## CuNbO3F in P-1, triclinic
r2SCAN+U results
cell volume per atom: 11.6 A^3/atom
experimental value: volume = 12.44 Å³/atom (diffraction)

## CoPd3Bi8 (110) surface in P2/m, monoclinic, spin-restricted
r2SCAN+rVV10 results
work function Φ: 4.39 eV